{"compound": "HgAu2GeTeSSe2", "space_group": "#1", "method": "HISS", "remark": "doubtful: it relaxed to a cell whose proportions differ from the given one's by over 8%", "atomic volume [A^3/atom]": 27.0}
{"compound": "Zn4CdS3Te2", "space_group": "#160", "method": "HISS", "atomic volume [A^3/atom]": 24.1}
{"compound": "SbCu", "space_group": "P63/mmc", "method": "DFT-r2SCAN", "atomic volume [A^3/atom]": 19.3}
{"compound": "GaInZn4Y6", "space_group": "#12", "method": "DFT-r2SCAN", "atomic volume [A^3/atom]": 23.4}
{"compound": "Hg3CdSTe3", "space_group": "#160", "method": "PBEsol+U+SOC", "atomic volume [A^3/atom]": 31.7}
{"compound": "ZnRhHf2", "space_group": "#123", "method": "PET-OMAD-S (machine-learned potential)", "atomic volume [A^3/atom]": 17.2}
{"compound": "NbTaC2", "space_group": "#59", "method": "TM", "atomic volume [A^3/atom]": 11.1}
{"compound": "MoW5N6", "space_group": "#187", "method": "DFT-HSE06", "atomic volume [A^3/atom]": 10.0}
{"compound": "spinel V2MgO4", "space_group": "#227", "system": "uniaxial [001] strain of +0.8%", "method": "SevenNet-0 (machine-learned potential)", "remark": "not the ground state", "atomic volume [A^3/atom]": 11.2, "experiment": "unstrained V2MgO4 (Fd-3m): volume 10.66 Å³/atom (diffraction)"}
{"compound": "RuNbSb half-Heusler", "system": "-3.6% (001) biaxial strain", "method": "MACE-MPA-0 (machine-learned potential)", "atomic volume [A^3/atom]": 19.0}
{"compound": "PtTi2", "space_group": "#139", "method": "rMS-RPBEl", "atomic volume [A^3/atom]": 15.9}
{"compound": "Hg3MgTe4", "space_group": "#215", "method": "DFT (LDA)", "atomic volume [A^3/atom]": 33.0}